Calculated properties

PBEsol gives Mg3ZnIn2P2N8 in P1 a computed direct gap Eg,dir of 1.763 eV.

PET-MAD-S 1.6 (machine-learned potential) predicts that LiHfRh4Zn2 in P4/mmm has a compression modulus of 168 GPa.

HSE06 gives Ba2WO5 in Pnma ((001) biaxial strain, ε∥ = +1.5%, ε⊥ = 0) an average nearest-neighbour interatomic distance of 2.090 Å, a shortest bond length from Ba to its first coordination sphere of 2.598 Å and a longest Ba bond length in the first coordination shell of 3.095 Å.

PET-OMat-S (machine-learned potential) gives CoPtGeSi in Pmc21 (+1.8% shear strain between [001] and [100]) an E(ε) − E(0) of 1.330 meV atom⁻¹ and a shear stress τ of 1.700 GPa.

r2SCAN gives SrAu5Zn in I-4m2 (at 2.5 gigapascals) a unit cell dimension a of 7.134 Å, a lattice constant c of 5.294 Å, a ρ of 14.03 g/cm³, an average nearest-neighbour interatomic distance of 2.792 Å, a shortest bond length from Sr to its first coordination sphere of 3.067 Å and a longest Sr bond length in the first coordination shell of 3.304 Å.

r2SCAN gives W2B in I4/mcm (-1.5% axial strain in the [001] direction) a V/N of 12.2 Å^3/atom. Experiment gives unstrained W2B (I4/mcm) a volume of 12.26 Å³/atom (diffraction).

PET-OMat-S (machine-learned potential) predicts that K2MnSe2 in Ibam (remark: not the ground state) has a compression modulus of 21 GPa.

PBEsol predicts that CaLaMg in I4mm has a ρ of 3.450 g/cm³, an average nearest-neighbour interatomic distance of 3.399 Å, a unit cell dimension a of 3.673 Å, a lattice constant c of 14.51 Å and an average Mg-site bond length (8 nearest neighbors) of 3.401 Å.

r2SCAN predicts that LaPtAu2 in C2/c (+2.4% axial strain in the [100] direction) has a V/N of 21.8 Å^3/atom.

HSE06 gives GaB2NSb2 in P3m1 a V/N of 16.0 Å^3/atom.

PBEsol predicts that Ge3Si7 in Cm has a computed band gap of 0.44 eV. When Si0.7Ge0.3 (alloy, amorphous) is measured, the optical gap is 1.55 eV (film, hydrogenated (a-Si1-xGex:H), glow discharge).

r2SCAN+D3(BJ) predicts that C5H5Cl3Zr in P21/m (at 1.5 gigapascals) has an electron effective mass of 1.77 m_0.